{"compound": "La₃Pd₄Zn₄", "space_group": "C2/m", "system": "Zn-site Ga, substitution level 1/12", "method": "BEEF-vdW", "remark": "doubtful: it includes the strain energy of another functional's geometry", "substitution energy [eV]": -0.33}
{"compound": "Hg₂SeTe", "space_group": "Pmn2₁", "method": "PET-OMAD-S+D3(BJ) (machine-learned potential)", "volume per atom [Å³/atom]": 29.8}
{"compound": "Ir₂RhPt₁₂", "space_group": "I4/m", "method": "PET-OMat-S (machine-learned potential)", "E_f [eV per atom]": 0.02}
{"compound": "BaPtZn", "space_group": "P6₃/mmc", "system": "(112̄0) surface plane, 4.4 Å thick", "method": "r²SCAN", "remark": "doubtful", "electronic density of states near the Fermi level (within about 0.2 eV) [states/eV per atom]": 0.510}
{"compound": "MoVTe₄", "space_group": "Cm", "system": "sheet, 1-layer", "method": "r²SCAN", "computed band gap Eg [eV]": 0.00}
{"compound": "Au₂Pd₃Sn₂", "space_group": "C2/m", "system": "(001) surface plane, 13.1 Å thick", "method": "r²SCAN", "specific surface energy [J m-2]": 0.85}
{"compound": "MgScHfFe", "space_group": "P4mm", "method": "PET-OMat-S (machine-learned potential)", "E_f [eV per atom]": -0.10}
{"compound": "A15 Mo3Ge", "space_group": "Pm-3n", "system": "Hf substituting for Mo, 1 in 24", "method": "r2SCAN+SOC", "electronic density of states near the Fermi level (within about 0.4 eV) [states/eV per atom]": 0.472}
{"compound": "alpha-CaAlF₅", "space_group": "C2/c", "experiment": "volume 13.09 Å³/atom (diffraction)", "method": "SevenNet-0+D3(BJ) (machine-learned potential)", "volume per atom [Å³/atom]": 13.3}
{"compound": "Zr6CoSi2", "space_group": "P31m", "system": "neutral O interstitial, 27-atom cell", "method": "r²SCAN", "electronic density of states near the Fermi level (within about 0.4 eV) [states/eV per atom]": 0.874}
{"compound": "cotunnite HfO2", "space_group": "Pnma", "system": "Mg substituting for Hf, 1 in 8", "method": "r2SCAN+rVV10", "M_tot per cell [Bohr magnetons]": 2, "maximum site-projected spin moment [Bohr magnetons]": 0.549}
{"compound": "BiSb₅SeTe₈", "space_group": "Cm", "method": "r2SCAN+D3(BJ)", "E_f [eV per atom]": -0.16}
{"compound": "Sc₂H₂ClBr₃", "space_group": "P3m1", "system": "Br-site Se (site 3 of 3), substitution level 1/12", "method": "HSE06+D3(BJ)", "remark": "doubtful: the cells may be in different spin or electronic states, so their differences needn't come from the stated change", "computed widest DOS gap near the Fermi level EF [eV]": 3.163, "computed gap between the highest occupied and lowest unoccupied levels [eV]": 0.000, "M_tot per cell [Bohr magnetons]": 0.500, "maximum site-projected spin moment [Bohr magnetons]": 0.240}
{"compound": "Pb₂CdSn₃S₆", "space_group": "P1̄", "system": "neutral missing Sn atom (5-fold site), 36-atom simulation cell", "method": "N12", "computed widest DOS gap near the Fermi level EF [eV]": 0.338, "computed gap between the highest occupied and lowest unoccupied levels [eV]": 0.000}
{"compound": "Hg₅Se₃Te₂", "space_group": "Imm2", "method": "HSE", "computed band gap Eg [eV]": 0.00}
{"compound": "IrAg₂CuAl₄", "space_group": "P3m1", "system": "(112̄0) surface plane, 8.4 Å thick", "method": "DFT-LDA", "remark": "doubtful: the cells may differ in a second way, such as a distortion that only some of them made, so their differences needn't come from the stated change", "electronic density of states near the Fermi level (within about 0.2 eV) [states/eV per atom]": 0.331}